Simulation summary

- GaAlP2 (space group Cm), Cm order with 44% unlike pairs: GFN1-xTB (tight binding) mean atomic volume 21.9 Å³ per atom
- Cd4SnSiO8 (space group #82), +0.75% uniaxial strain along [001]: DFT (r2SCAN) calculated lowest direct bandgap 1.499 eV
- Sr2HfZrO6 (space group #25): DFT-PBE mean atomic volume 14.4 Å³ per atom
- W4MoN5 (space group #187): LAK N(E) within ~0.2 eV of EF 0.529 states/eV per atom
- Al3In (space group #221), +1.5% biaxial strain in the (111) plane: DFT (r2SCAN) (remark: doubtful) average electron speed at the Fermi level 12.90 10⁵ m/s, total energy per atom referenced to zero strain 1.802 meV/atom
- WC-type MoP, +2.4% biaxial strain in the (0001) plane: DFT-PBE mean atomic volume 15.0 Å³ per atom; vs expt.: unstrained MoP (P-6m2): volume 14.35 Å³/atom (diffraction)
- AgCoO2 (space group P4/mmm): MACE-MPA-0 (machine-learned potential) (remark: not the ground state; doubtful: it relaxed to a cell whose proportions differ from the given one's by over 8%) bulk modulus K 164 GPa
- Au3Cu3Sn2 (space group #6): PET-OMat-S (machine-learned potential) (remark: without LO-TO splitting) top zone-centre optical mode 169 1/cm
- Fe2Co2N (space group #123): vdW-DF-C09 N(E) within ~0.2 eV of EF 0.931 states/eV per atom, spin polarization around the Fermi energy -41.43 %, maximum local spin moment 2.311 μ_B
- CoPd2Ni (space group #156): DFT (LDA) mean atomic volume 12.3 Å³ per atom
- beta-ZrNI: MACE-MPA-0+D3(BJ) (machine-learned potential) mean atomic volume 20.8 Å³ per atom
- C40 MoSi2: AM05 mean atomic volume 13.1 Å³ per atom; vs expt.: MoSi2 (I4/mmm): volume 13.42 Å³/atom (diffraction)
- Ge3Si (space group #156), -1.5% uniaxial strain along [0001], other dimensions held: DFT (LDA) (remark: without LO-TO splitting) top zone-centre optical mode 410 1/cm
- AgBiO2 (space group #26): PBE+D3 calculated lowest direct bandgap 0.719 eV
- Ba2CdTeS6 (space group #87), at 1.5 GPa: DFT-PBEsol N(E) within ~0.2 eV of EF 0.193 states/eV per atom
- HfTiSiGe (space group #25), at 8 GPa: DFT-PBE N(E) within ~0.2 eV of EF 0.507 states/eV per atom
- Ti4CrC5 (space group #166), -1% biaxial strain in the (0001) plane: DFT-PBE a-axis lattice constant 2.993 Å, cell length c 37.29 Å, crystallographic density Dx 5.226 g/cm³, average distance from each atom to its closest neighbor 2.117 Å, shortest Cr–neighbor distance in the first coordination shell 2.065 Å, longest Cr–X distance (X = first-shell neighbor) 2.065 Å
- TaMoNi6 (space group #187), at 2.5 GPa: DFT-PBEsol calculated energy gap 0.00 eV
- Ag5CuSn2 (space group #6), +3.38% shear strain between [001] and [010]: DFT (r2SCAN) N(E) within ~0.2 eV of EF 0.247 states/eV per atom
- Na5MnO5 (space group C2/c), spins alternating (001) planes: DFT-PBEsol maximum local spin moment 1.786 μ_B, E − EFM (FM-initialized reference) 0.78 meV per Mn atom
- TaNb2TiN4 (space group #160): PET-MAD-S 1.6 (machine-learned potential) VRH shear modulus G 103.4 GPa, polycrystalline Young's modulus (Hill) 272.3 GPa, stiffness matrix element C11 360.5 GPa, stiffness matrix element C12 159.6 GPa, stiffness matrix element C13 206.2 GPa, stiffness matrix element C33 369.3 GPa
- InGa4Sb5 (space group I-4): DFT-PBEsol mean atomic volume 29.7 Å³ per atom
- hexagonal FeSe, +0.75% biaxial strain in the (0001) plane: DFT (LDA) calculated energy gap 0.00 eV
- In2AlP2As (space group P3m1): PET-MAD-S 1.6 (machine-learned potential) stiffness matrix element C44 29.61 GPa, Poisson's ratio (Voigt–Reuss–Hill average) 0.287, Vickers hardness HV from an empirical formula 4.948 GPa, isotropic aggregate VP 4.992 km/s, transverse sound velocity vt of the polycrystalline aggregate 2.730 km/s, Debye temperature from elastic wave velocities 310.9 K